[DFT-PBE] Na2MnCl4 (space group Pbam): volume = 23.2 A^3/atom; vs experiment: volume 22.66 Å³/atom (diffraction)
[PET-MAD-S 1.6+D3(BJ) (machine-learned potential)] rock-salt CaS: volume = 22.8 A^3/atom; vs experiment: volume 23.03 Å³/atom (diffraction)